Zn5HgSe2Te4 (P3m1) / hybrid DFT (HSE06) / theoretical smallest direct gap: 1.239 eV
Au3Sb (Pmm2) / DFT-PBEsol / density: 15.46 g/cm³ / mean distance to the nearest neighbour: 2.878 Å / lattice constant a: 3.448 Å / lattice constant b: 4.491 Å / lattice constant c: 4.943 Å / mean distance from the Au site to its 12 nearest neighbours: 3.027 Å
ordered Hf0.75Zr0.25O2 (Pmm2), -1% [001] uniaxial strain / PET-MAD-S 1.6 (machine-learned potential) / volume: 11 Å³/atom
MnBr2 (C2/m) / WC / net moment: 0.0 μB/atom
ordered Cd0.5Zn0.5S (P3m1) / PW91 / theoretical smallest direct gap: 1.275 eV
ordered Sn0.5Ge0.5Se2 (Cmmm) / DFT (r2SCAN) / volume: 26 Å³/atom
ordered MoS0.5Se0.25Te1.25 (P3m1), +2% uniaxial deformation along [11-20], cell otherwise fixed / rev-vdW-DF2 / energy relative to the unstrained cell: 3.619 meV/atom / uniaxial stress, positive in tension: 2.701 GPa
ferroelectric LiNbO3 (R3c), started as R3c / DFT-PBEsol / volume: 11 Å³/atom; vs expt.: volume = 10.62 Å³/atom (300 K, diffraction)
α-quartz SiO2 (P3221), under 8 GPa pressure / optB88-vdW / mean electron mass: 0.48 m_e; vs expt.: SiO2 (amorphous): electron mass = 0.5 m_e (film, tunnelling effective mass, thermally grown thin oxide, Fowler-Nordheim tunnelling)
MoReTe4 (P-6m2), at 3 GPa / DFT-PBE / net moment: 0.1 μB/atom
ordered Mg0.5Hg0.5S0.25Te0.75 (Pmm2) / DFT-PBEsol / hole mass (harmonic mean over directions): 0.150 m_e
ordered In0.25Sc0.5Al0.25N (P-4m2), -1.5% [100] uniaxial strain / DFT-PBE / volume: 14 Å³/atom
GaCd3N (Pm-3m) / DFT-PBEsol / lowest optical phonon at the zone centre (negative if imaginary): -36.12 cm⁻¹
TaBiBa2O6 (P4/mmm) / DFT (LDA) / density of states within about 0.2 eV of the Fermi level: 0.092 states/eV per atom
CdSiO3 (C2/m), -1.5% biaxial strain parallel to (100) / MACE-MPA-0 (machine-learned potential) / volume: 12 Å³/atom; vs expt.: unstrained CdSiO3 (P21/c): volume = 12.62 Å³/atom (293 K, diffraction)
ZrCe3O8 (P4/mmm), initial symmetry P-4m2 / PBE+U / energy relative to the P4/mmm structure: 0.00 meV/atom